Calculated properties

Calculations on SrCaMgBiSb (Cmc2₁) with DFT (r2SCAN) (remark: without LO-TO splitting) yield a highest zone-center phonon of 252 cm⁻¹.
Calculations on NaTaN₂ (R3̄m) (at 7.5 GPa) with DFT (PBEsol) (remark: without LO-TO splitting) yield a highest zone-center phonon of 689 cm⁻¹.
Calculations on TaS₂ (R3̄m) (-2.4% uniaxial strain along [1-100]) with HSE06+D3(BJ) (remark: without LO-TO splitting) yield a highest zone-center phonon of 407 cm⁻¹. In experiments on unstrained TaS2 (2H, P63/mmc), the highest zone-centre phonon is 404 cm⁻¹ (single crystal, 300 K, Raman spectroscopy).
With DFT (r2SCAN), we obtain for SrHSI (P6₃mc) (remark: without LO-TO splitting) a highest zone-center phonon of 2693 cm⁻¹.
Calculations on ordered Hf₀.₂Ti₀.₈S₂ (C2/m) (-1.6% biaxial strain in the (001) plane) with r²SCAN+rVV10 (remark: without LO-TO splitting) yield a highest zone-center phonon of 383 cm⁻¹.
With PET-OMAD-S (machine-learned potential), we obtain for Al₃Ga₂Sb₂As₃ (Cm) (+0.5% biaxial strain in the (001) plane) (remark: without LO-TO splitting) a highest zone-center phonon of 342 cm⁻¹.
Calculations on AgGeSeF (P4/nmm) with N12 (remark: without LO-TO splitting) yield a highest zone-center phonon of 248 cm⁻¹.
Calculations on ZrCoAs (F4̄3m) (+2.4% biaxial strain in the (001) plane, other dimensions held) with hybrid DFT (HSE06) (remark: without LO-TO splitting) yield a highest zone-center phonon of 242 cm⁻¹.
With DFT (PBEsol), we obtain for Ag₂SnPbBr₆ (Cm) (+2% biaxial strain in the (001) plane) (remark: without LO-TO splitting) a highest zone-center phonon of 157 cm⁻¹.
With DFT (r2SCAN), we obtain for Al₂ZrO₅ (Cmcm) (+1% biaxial strain in the (001) plane) (remark: without LO-TO splitting) a highest zone-center phonon of 849 cm⁻¹.
With DFT (PBEsol), we obtain for In₂S (Cmcm) (remark: without LO-TO splitting) a highest zone-center phonon of 159 cm⁻¹.
Calculations on Y₆InBiO₂ (Fm3̄m) (-0.5% uniaxial strain along [110]) with DFT (r2SCAN) (remark: without LO-TO splitting) yield a highest zone-center phonon of 365 cm⁻¹.
Calculations on α-PbF₂ (Pnma) with DFT (PBEsol) (remark: without LO-TO splitting) yield a highest zone-center phonon of 350 cm⁻¹. Measurements on PbF2 (Fm-3m) find a highest zone-centre phonon of 257 cm⁻¹ (300 K, Raman scattering).
With DFT (PBEsol), we obtain for Ca2CrO4 (I4/mmm) (remark: without LO-TO splitting) a highest zone-center phonon of 671 cm⁻¹.
Calculations on Au₂CdSnSeSTe₂ (Cm) with DFT (PBEsol) (remark: without LO-TO splitting) yield a highest zone-center phonon of 271 cm⁻¹.
With DFT (PBEsol), we obtain for Ba2AuO4 (I4/mmm) (remark: without LO-TO splitting) a highest zone-center phonon of 556 cm⁻¹.
Calculations on ordered Cd₀.₇₅Mg₀.₂₅Se (R3m) with DFT (r2SCAN) (remark: without LO-TO splitting) yield a highest zone-center phonon of 297 cm⁻¹.
Calculations on ZrS₂ (P6₃mc) (-3% biaxial strain in the (0001) plane) with rev-vdW-DF2 (remark: without LO-TO splitting) yield a highest zone-center phonon of 362 cm⁻¹. Experiment gives unstrained ZrS2 (1T trigonal, P-3m1) a highest zone-centre phonon of 334 cm⁻¹ (300 K, micro-Raman spectroscopy).
Calculations on Ti₂RuZn (P4/mmm) (-2% uniaxial strain along [001]) with DFT (r2SCAN) (remark: without LO-TO splitting) yield a highest zone-center phonon of 319 cm⁻¹.
With DFT (r2SCAN), we obtain for cubic RbZnF₃ (remark: without LO-TO splitting) a highest zone-center phonon of 375 cm⁻¹.
Calculations on AgCuIn₂ (I4/mmm) with DFT (PBEsol) (remark: without LO-TO splitting) yield a highest zone-center phonon of 140 cm⁻¹.
With DFT (PBEsol), we obtain for MnRuAs₄ (P2/m) (remark: without LO-TO splitting) a highest zone-center phonon of 334 cm⁻¹.
Calculations on In₂Ga₂AsP₃ (P3m1) with DFT (PBEsol) (remark: without LO-TO splitting) yield a highest zone-center phonon of 357 cm⁻¹.
With PET-OMAD-S (machine-learned potential), we obtain for YAgAu₂ (P4/mmm) (remark: without LO-TO splitting) a highest zone-center phonon of 154 cm⁻¹.